Q: What does r²SCAN give for BaZn₂As₂ (P-3m1) (-2% biaxial strain in the (0001) plane)?
A: The computed E_g is 0.67 eV.
Experimentally, unstrained BaZn2As2 (tetragonal ThCr2Si2-type (beta), I4/mmm) has a band gap of 0.23 eV (ceramic, four-probe dc conductivity).

Task: estimate the HSE result for EuCuAs (P4/nmm).
Answer: computed E_g 0.00 eV
Measurements on EuCuAs (hexagonal BeZrSi-type, P63/mmc) find a band gap of 0 eV (metallic, no gap).